- S in Pbam: PBE+D3(BJ) cell volume per atom 21 Å3/atom; vs experimental value: S (Fddd): volume = 25.52 Å³/atom (diffraction)
- Y2Zr2O7 in Fd-3m, -2.4% biaxial strain in the (001) plane: r2SCAN meta-GGA ρ_calc 5.609 g/cm³, nearest-neighbor distance averaged over all atoms 2.115 Å, shortest center-to-vertex distance in the O coordination polyhedron 2.063 Å, longest O–neighbour distance in the first coordination sphere 2.248 Å, strain along the (001) plane normal 1.630 %
- beta-MoGe2 in I4/mmm, -1% biaxial strain in the (001) plane: PET-OMat-S (machine-learned potential) strain energy 3.492 meV per atom, mean biaxial stress (tension positive) -3.671 GPa
- Cd2ZnTe3 in Imm2, -2% biaxial strain in the (010) plane: DFT (PBEsol) unit-cell edge length a 4.388 Å, lattice parameter b 13.71 Å, unit-cell parameter c 6.240 Å, ρ_calc 5.954 g/cm³, nearest-neighbor distance averaged over all atoms 2.674 Å, shortest center-to-vertex distance in the Zn coordination polyhedron 2.619 Å
- ordered Zr0.5Ti0.5Si in Pmn21, biaxial ε∥ = +1.6%, (010) plane: PET-OMat-S (machine-learned potential) cell volume per atom 17 Å3/atom
- Pt3PdGeSi3 in Pm: DFT (PBE) formation energy from the elements -0.6 eV atom⁻¹
- MgSnO2 in P21/m, uniaxial strain ∥ [010]: +1%: r2SCAN0 calculated minimum direct band gap 4.168 eV
- Y2ScInN4 in Cm, biaxial ε∥ = +2%, (001) plane: DFT (PBEsol) unit-cell edge length a 11.24 Å, lattice parameter b 3.411 Å, unit-cell parameter c 5.702 Å, ρ_calc 6.079 g/cm³, nearest-neighbor distance averaged over all atoms 2.291 Å, shortest center-to-vertex distance in the In coordination polyhedron 2.312 Å
- ordered Si0.5Ge0.5 in P3m1: PET-MAD-S 1.6 (machine-learned potential) softest optical mode frequency at q = 0 (negative if unstable) 62.32 cm^-1
- HfZrSi2O8 in Amm2, under 1.5 GPa: DFT (PBEsol) cell volume per atom 11 Å3/atom
- B2NP in P3m1: DFT (PBEsol) K0 223 GPa
- MnCuF4 in Cmmm, lattice parameters set to MnFeF4 values: DFT (PBEsol) nearest-neighbor distance averaged over all atoms 2.008 Å, mean bond length between the Cu site and its 6 nearest neighbours 2.123 Å